Computed values

Compound	Space group	Method	V/N [Å³/atom]	experimental value
hexagonal ScMgAg	#189	r²SCAN	21	-
wurtz-stannite Li2CdGeS4	-	HSE06	21	volume 21.10 Å³/atom (296 K, diffraction)
orthorhombic NdCuGa	#62	GGA-PBE	21	-
rhombohedral NaLa3HgO6	#167	r²SCANh	15	-